K2PdBr4 (P4/mmm): theory against experiment

### Lattice constant c
| source | value | notes |
|---|---|---|
| r2SCAN | 4.294 Å | calculated |
| PBEsol | 4.299 Å | calculated |
| PBE | 4.431 Å | calculated |
| experiment | 4.293 Å | - |
| experiment | 4.309 Å | diffraction |

### Lattice constant a
| source | value | notes |
|---|---|---|
| r2SCAN | 7.445 Å | calculated |
| PBE | 7.54 Å | calculated |
| PBEsol | 7.342 Å | calculated |
| experiment | 7.409 Å | diffraction |

### Band gap
| source | value | notes |
|---|---|---|
| AM05 | 1.18 eV | calculated |
| r2SCAN | 1.40 eV | calculated |
| PBE0@PBE | 3.27 eV | calculated |
| rSCAN | 1.38 eV | calculated |
| TPSS | 1.31 eV | calculated |
| PBEsol | 1.15 eV | calculated |
| revPBE | 1.21 eV | calculated |
| PBE0 | 3.26 eV | calculated |
| HSEsol | 2.61 eV | calculated |
| LDA | 1.06 eV | calculated |
| rev-vdW-DF2 | 0.90 eV | calculated |
| GW (G0W0 from PBE) | 3.30 eV | calculated |
| HSE06@PBE | 2.58 eV | calculated |
| PBE | 1.16 eV | calculated |
| experiment | 1.82 eV | optical gap, single crystal, 8 K, optical absorption |